Simulation summary

1. YFeC₂ (Amm2, orthorhombic): DFT-PBEsol (remark: without LO-TO splitting) maximum zone-center phonon frequency (no LO-TO splitting) 1213 cm⁻¹
2. TaMn2S6 (C2/m), spins alternating (010) planes: vdW-DF-cx net magnetic moment μ 0.0 μB per atom
3. MnPd₅Si (P4/mmm, tetragonal), (001) plane strained biaxially by +1.2%: DFT-PBEsol calculated bandgap energy 0.0 eV
4. TaW7 (Cmmm): DFT-HSE06 (remark: without LO-TO splitting) maximum zone-center phonon frequency (no LO-TO splitting) 230 cm⁻¹
5. Ca₂LaAg₂In₇ (R-3m, rhombohedral): DFT-r2SCAN mean atomic volume 25 Å³ per atom
6. W₃Mo₄ (Fmm2, orthorhombic): DFT-r2SCAN enthalpy of formation 0.0 eV/atom
7. Nb3W3Mo2 (Cmm2): SevenNet-l3i5 (machine-learned potential) mean atomic volume 17 Å³ per atom
8. Na2SrCaMg2Si2N6 (C2): DD-r2SCANH calculated bandgap energy 4.5 eV
9. B2 CoFe (Pm-3m): DFT-PBEsol orbital magnetic moment of the most magnetic element 0.055 μ_B
10. AgSnBi2Te4 (P2/m), at 2 GPa: DFT-PBEsol density of states N(E) averaged over approximately EF ± 0.2 eV 0.560 states/eV per atom
11. Gd2MoO2 (I4/mmm), +2% uniaxial strain along [001], other dimensions held: PBEsol+DMFT (remark: 4f levels left out) calculated bandgap energy 0.0 eV
12. Ti₅Ru₆ (Immm, orthorhombic), (100) plane strained biaxially by -1%: DFT-r2SCAN density of states N(E) averaged over approximately EF ± 0.4 eV 0.651 states/eV per atom, energy relative to the unstrained structure 3.523 meV/atom, avg. in-plane stress (+ = tension) -3.318 GPa
13. IrPt4Ni3 (I4/mmm): MACE-MPA-0 (machine-learned potential) Voigt–Reuss–Hill shear modulus 89.75 GPa, Hill Young's modulus EH 239.7 GPa, stiffness matrix element C11 338.6 GPa, stiffness matrix element C12 203.5 GPa, stiffness matrix element C13 202.3 GPa, stiffness matrix element C33 298.2 GPa
14. Li₃TaSSe₃ (R3m, rhombohedral): DFT (LDA) calculated smallest direct gap 2.956 eV
15. alpha-carbon monoxide, -2.4% axial strain in the [001] direction: HSE06+D3 (remark: doubtful: two programs disagree under rev-vdW-DF2) smallest first-neighbour distance of oxygen 1.131 Å, longest O bond length in the first coordination shell 1.131 Å, average lateral strain 1.593 %
16. ZrHfSnSe6 (P3m1): PBEsol0 calculated smallest direct gap 2.347 eV
17. rock-salt gallium telluride, at 4 gigapascals: DFT-r2SCAN lattice constant a 5.738 Å, mass per unit volume 6.939 g/cm3, average nearest-neighbor distance 2.869 Å, smallest first-neighbour distance of gallium 2.869 Å, longest Ga bond length in the first coordination shell 2.869 Å, relative volume variation -6.153 % [experiment: GaTe (monoclinic, C2/m) at ambient pressure: density = 5.44 g/cm³]
18. NpRu₂Si₂ (I4/mmm, tetragonal): r2SCAN+SOC net magnetic moment μ 0.7 μB per atom
19. C₄H₁₀Se (P1, triclinic), (010) plane strained biaxially by +1%: HSE06+D3 mean atomic volume 10 Å³ per atom
20. Co₂Ga₂S₅ (P6₃/mmc, hexagonal), at the lattice parameters of Fe₂Ga₂S₅: rev-vdW-DF2 calculated bandgap energy 0.0 eV
21. Fe4Pt3Mn (Pmmm): DFT-PBEsol density of states N(E) averaged over approximately EF ± 0.2 eV 0.998 states/eV per atom, spin polarization ratio near the Fermi energy -23.62 %, Voigt–Reuss–Hill shear modulus 72.73 GPa, Hill Young's modulus EH 192.1 GPa, largest on-site spin moment 3.051 μ_B, Hill-averaged Poisson ratio 0.320
22. TaW3S4Te4 (Pm): rev-vdW-DF2 mean atomic volume 22 Å³ per atom
23. MgCr₃VTe₈ (R3m, rhombohedral): DFT-r2SCAN mean atomic volume 28 Å³ per atom
24. andalusite (Al₂SiO₅): r2SCAN0 absorption edge at α = 10 μm⁻¹ 9.657 eV, R at 589 nm 4.622 %, refractive index n (λ = 589 nm) 1.548, extinction coefficient k at 589 nm 0.000, refractive index n (λ = 193 nm) 1.634, extinction coefficient k at 193 nm 0.000 [experiment: refractive index = 1.64 (andalusite, at 589 nm)]
25. tetradymite-type Sb₂SeTe₂: DFT (LDA) mean atomic volume 29 Å³ per atom [experiment: volume = 30.32 Å³/atom (302 K, diffraction)]
26. Sc₃Hf₂TaRu₆ (Cmmm, orthorhombic): DFT-r2SCAN density of states N(E) averaged over approximately EF ± 0.4 eV 0.333 states/eV per atom, Voigt–Reuss–Hill shear modulus 98.74 GPa, Hill Young's modulus EH 252.2 GPa, Hill-averaged Poisson ratio 0.277, speed of sound (longitudinal, polycrystalline) 5.445 km/s, transverse sound velocity vt of the polycrystalline aggregate 3.023 km/s
27. Co5PdPt2 (R3m): SevenNet-l3i5 (machine-learned potential) (remark: without LO-TO splitting) maximum zone-center phonon frequency (no LO-TO splitting) 274 cm⁻¹
28. Al₆O (R-3m, rhombohedral): DFT-PBEsol (remark: without LO-TO splitting) maximum zone-center phonon frequency (no LO-TO splitting) 666 cm⁻¹
29. Nb₂NiSb (P2₁/m, monoclinic): DFT-r2SCAN mass per unit volume 8.791 g/cm3, average nearest-neighbor distance 2.538 Å, lattice constant a 5.592 Å, b lattice parameter 3.745 Å, unit-cell edge length c 6.955 Å, lattice parameter β (conventional cell) 108.2 deg
30. ditungsten boride (I4/mcm, tetragonal): optB88-vdW density of states N(E) averaged over approximately EF ± 0.2 eV 0.589 states/eV per atom
31. Au₅Ge (C2/m, monoclinic): DFT-PBEsol mass per unit volume 16.92 g/cm3, average nearest-neighbor distance 2.832 Å, lattice constant a 4.901 Å, b lattice parameter 8.583 Å, unit-cell edge length c 4.935 Å, lattice parameter β (conventional cell) 91.10 deg
32. Ca₂MgNi₄Sn₃ (P-4m2, tetragonal): DFT-r2SCAN mass per unit volume 5.922 g/cm3, average nearest-neighbor distance 2.669 Å, lattice constant a 4.373 Å, unit-cell edge length c 10.20 Å, mean radius of the first coordination shell around the tin site 2.533 Å